Computed values

With optB88-vdW, we obtain for fluorite-type PtSn2 ((111)-plane biaxial strain: -0.75%) a mean atomic volume of 23 Å³ per atom. When unstrained PtSn2 (Fm-3m) is measured, the volume is 22.25 Å³/atom (diffraction).
Calculations on Cd6S5Te [R3] (at 6 GPa) with HSE yield a mean atomic volume of 25 Å³ per atom.
With r²SCAN+D3(BJ), we obtain for BaAt2 [P-3m1] a mean atomic volume of 55 Å³ per atom.
With GGA-PBEsol, we obtain for Cu4Co8Sn3Si [R-3m] (at 2 GPa) a mean atomic volume of 12 Å³ per atom.
Calculations on Mo4Rh8Co3Ni [Cm] with GGA-PBEsol yield a mean atomic volume of 13 Å³ per atom.
With GGA-PBEsol, we obtain for face-centered cubic Ni a mean atomic volume of 10 Å³ per atom. When it is measured, the volume is 10.94 Å³/atom (293 K, diffraction).
Calculations on Zr3Rh2PdAlIn2 [Amm2] (-2% biaxial strain in the (001) plane) with HSE yield a mean atomic volume of 18 Å³ per atom.
Calculations on K4ZnAsP [R3m] with r²SCAN yield a mean atomic volume of 35 Å³ per atom.
Calculations on NiIrCu6 [P4/mmm] ((001)-plane biaxial strain: +2%) with GGA-PBEsol yield a mean atomic volume of 12 Å³ per atom.
With PET-OMAD-S (machine-learned potential), we obtain for Lu3CP [Cmcm] a mean atomic volume of 18 Å³ per atom.
Calculations on LaBiO4 [C2/c] (-1% uniaxial strain along [010]) with GGA-PBEsol yield a mean atomic volume of 15 Å³ per atom.
With GGA-PBEsol, we obtain for Ag3Cu3Pt [Cmcm] ((100)-plane biaxial strain: +0.5%) a mean atomic volume of 14 Å³ per atom.